Computed values

PET-OMat-S (machine-learned potential) predicts that a substitutional Zn impurity at the Ga site in fluorite-type Ga2Pt (substituted fraction x = 1/16) has a substitution energy E_sub of 0.21 eV. In experiments on the (111) surface of Au (Fm-3m), the work function is 5.49 eV (fcc, (111) face, 78 K, STS dz/dV). DFT-PBEsol predicts that fcc Au(111) (film 7.1 angstroms in thickness) has an electron work function of 5.32 eV. DFT-PBEsol gives CsMnP(100) (P4/nmm) (film 7.6 angstroms in thickness) an electron work function of 2.47 eV. PET-OMat-S (machine-learned potential) gives AlGa2In3N6 (P31m) a cell volume per atom of 13.7 Å³/atom. vdW-DF-cx predicts that CdSb(010) (Pbca) (film 8.3 angstroms in thickness) has a γ_surf of 0.50 J m⁻². r2SCAN+D3(BJ)-ATM predicts that NbSe8Ta(110) (P422) (film 16.7 angstroms in thickness) (remark: doubtful: it includes the strain energy of another functional's geometry) has a γ_surf of 0.23 J m⁻². PET-OMAD-S (machine-learned potential) gives S3SeSn2 (R-3m) a G_Hill of 26.35 GPa, a VRH-averaged elastic modulus E of 64.66 GPa, a second-order elastic constant C11 of 79.36 GPa, a second-order elastic constant C12 of 21.35 GPa, a second-order elastic constant C13 of 16.99 GPa and a second-order elastic constant C33 of 85.54 GPa. SevenNet-0+D3(BJ) (machine-learned potential) predicts that a neutral native F interstitial in fluorite CaF2 (F-rich limit, 24-atom supercell) has a ΔE_f of 0.17 eV. DFT-PBEsol predicts that a substitutional La impurity at the Ba site in fluorite-type BaF2 (substituted fraction x = 1/8) (remark: doubtful) has a substitution energy E_sub of 1.18 eV. DFT-PBEsol gives InAlGa4As6 (P3m1) a cell volume per atom of 23.6 Å³/atom. DFT-PBEsol predicts that Cu3Se4Ta (P-43m) has a highest phonon frequency at q = 0 for the cell used in the calculation of 279.1 1/cm. DFT-PBE predicts that a neutral Be monovacancy (12-fold site) in Be12Ti (C2/m) (Be-rich limit, 26-atom supercell) has a ΔE_f of 1.61 eV. DFT (r2SCAN) gives a neutral Al monovacancy in AlBBaF2O3 (P-62c) (48-atom supercell, referenced to the pure elements) a ΔE_f of 12.87 eV. DFT (r2SCAN) gives Al2NP(11-20) (R-3m) (film 6.3 angstroms in thickness) an electron work function of 4.39 eV. DFT-PBE predicts that a neutral Cl-on-N antisite defect in Cl4NRe (I4) (24 atoms per supercell) has a theoretical largest spacing between adjacent energy levels near the Fermi level of 0.416 eV and a theoretical HOMO-LUMO energy gap ΔE_HL of 0.000 eV. DFT-PBE gives Cu2Zn (C2/m) a cell volume per atom of 12.8 Å³/atom.